DFT results

Formula & Space group & System & Theory & Volume [Å³/atom] & experiment \\
\hline
CsCl-type ZnLu & - & - & DFT (PBEsol) & 20.3 & volume 21.27 Å³/atom (diffraction) \\
ZnS$_{2}$C$_{2}$Se$_{6}$F$_{6}$ & R-3, No. 148 & at 8 GPa & rev-vdW-DF2 & 15.6 & - \\
YInMn2O7 & Imma & - & r2SCAN meta-GGA & 10.7 & - \\
MnCuO$_{2}$ & P-1, No. 2 & -2% (001) biaxial strain & SevenNet-0 (machine-learned potential) & 11.8 & unstrained MnCuO2 (C2/m): volume 11.38 Å³/atom (diffraction) \\
AgTiSi$_{2}$ & P4/nmm, No. 129 & - & HSE06 hybrid DFT & 15.2 & - \\
ZrIr2Si & Cmcm & - & PET-OMat-S (machine-learned potential) & 15.7 & - \\
ZnPbSSe & P6$_{3}$mc, No. 186 & - & vdW-DF-C09 & 28.3 & - \\
SnHfO$_{4}$ & Pmn2$_{1}$, No. 31 & +1% axial strain in the [001] direction & DFT (PBEsol) & 12.4 & - \\
Au$_{4}$Ti & I4/m, No. 87 & -1% (001) biaxial strain & HSE06 hybrid DFT & 16.8 & - \\
Pd$_{4}$Ni$_{2}$Co$_{6}$Fe$_{3}$ & Cm, No. 8 & ordered Cm structure with 67% unlike-atom pairs & EAM (force field) & 12.4 & - \\
TaRu4Au & F-43m & - & DFT (PBEsol) & 15.1 & - \\
Zn$_{2}$CuPdSr$_{4}$ & P-62m, No. 189 & - & PET-OMat-S (machine-learned potential) & 34.1 & - \\